First-principles data

Formula & Space group & Case & Functional & Remark & Result & measured \\
\hline
WGeSi & P4/mmm & - & vdW-DF2 & - & elastic constant C33 311.4 GPa; elastic constant C44 127.3 GPa; Poisson's ratio (Hill average) 0.169; longitudinal speed of sound in a polycrystal 5.536 km/s; transverse speed of sound in a polycrystal 3.495 km/s; elastic Debye temperature 457.3 K & - \\
AgAuInBS4 & I-4 & - & GAM & - & formation energy -0.17 eV per atom & - \\
BaAg2Te2 & P-3m1 & - & PBEsol & without LO-TO splitting & highest zone-center phonon 124 cm⁻¹ & - \\
PbSbTe3 & P2_1/m & - & LDA & - & volume 30.8 Å³ per atom & - \\
Ga4NAs2P & R3m & - & PBEsol & - & density of states within about 0.2 eV of the Fermi level 0.078 states/eV per atom & - \\
TiWAl & P6_3/mmc & - & WC & - & density of states within about 0.2 eV of the Fermi level 0.552 states/eV per atom & - \\
Rb2PdAs2 & Cmcm & - & r2SCAN & - & highest zone-centre vibration of the computed cell 287.7 cm⁻¹ & - \\
AlN & Fm-3m & -0.5% biaxial strain in the (111) plane & r2SCAN & - & theoretical band gap 5.61 eV & unstrained AlN (wurtzite, P63mc): band gap 6.23 eV \\
ordered Na0.5Li0.5HS & C2 & - & PBEsol & - & hole mass (harmonic mean over directions) 1.553 m_e & - \\
KGaSi & P-6m2 & - & PET-MAD-S 1.6 (machine-learned potential) & - & formation energy -0.21 eV per atom & - \\
MgAg2SiTe4 & I-4 & - & EV93 & - & electron effective mass 0.17 electron masses & - \\
Ga2In5P7 & Imm2 & - & PBEsol & - & formation energy -0.25 eV per atom & - \\
RuAuSn4 & P4/mmm & - & HSE06 & - & volume 22.6 Å³ per atom & - \\
Nb2AuC & R-3m & - & SOGGA & - & formation energy -0.48 eV per atom & - \\
TiPt5P & P4/mmm & shear strain of +2.25% between the [110] and [001] directions & r2SCAN & - & density of states within about 0.2 eV of the Fermi level 0.567 states/eV per atom; energy relative to the unstrained cell 1.389 meV/atom; shear stress 1.302 GPa & - \\
Pb3S2Se & I4/mmm & - & MACE-MPA-0 (machine-learned potential) & - & formation energy -0.55 eV per atom & - \\
PdAuZn & I4mm & - & LDA & without LO-TO splitting & highest zone-center phonon 215 cm⁻¹ & - \\
NiAgCu3 & Imm2 & - & PBEsol & - & volume 12.2 Å³ per atom & - \\
Cu2SiS3 & Cmc21 & -2% biaxial strain in the (001) plane & HSE06 & - & longest distance from Si to its first shell of neighbours 2.244 Å; strain normal to the (001) plane 1.174 % & - \\
tetragonal Cu2CdGeSe4 & - & -0.8% strain applied along the [100] axis & PET-OMat-S+D3(BJ) (machine-learned potential) & without LO-TO splitting & highest zone-center phonon 267 cm⁻¹ & unstrained Cu2CdGeSe4 (Pmn21): highest zone-centre phonon 277 cm⁻¹ (powder, 295 K, micro-Raman) \\
AgHg2InSeS3 & Cm & - & r2SCAN & - & mean distance from S to its 4 nearest neighbours 2.546 Å; mean distance from Se to its 4 nearest neighbours 2.652 Å & - \\
Ca4NBiTe & Cmcm & - & PET-OMat-S (machine-learned potential) & - & bulk modulus 43 GPa & - \\
Ba2TeBr2 & R-3m & - & PBEsol+D3(BJ) & - & volume 38.8 Å³ per atom & - \\
TiCu2Al & P4mm & - & PBEsol & - & phonon-limited resistivity at 300 K 23.1 μΩ cm & - \\
L12 TaCo3 & Pm-3m & +1.5% biaxial strain in the (001) plane & HSE06 & - & lowest optical phonon at the zone centre (negative if imaginary) 170.1 cm⁻¹ & - \\
KYS2 & R-3m & - & PET-OMAD-S (machine-learned potential) & - & lowest optical phonon at the zone centre (negative if imaginary) 102.9 cm⁻¹ & - \\
CsK2RbAu2P2 & Pm & - & HSE06 & - & electron effective mass 0.41 electron masses & - \\
CsNbS2 & P-6m2 & - & r2SCAN & without LO-TO splitting & highest zone-center phonon 389 cm⁻¹ & - \\
Ti4AlSnC2 & P-6m2 & - & optB88-vdW & - & density of states within about 0.2 eV of the Fermi level 0.370 states/eV per atom & - \\
hR24-WB3 & R-3m & - & HSE06 & - & formation energy -0.31 eV per atom & - \\
SrVNO2 & Ima2 & - & HSE06 & without LO-TO splitting & highest zone-center phonon 1014 cm⁻¹ & - \\
HfZr2 & P6/mmm & - & HSE06 & - & volume 22.7 Å³ per atom & - \\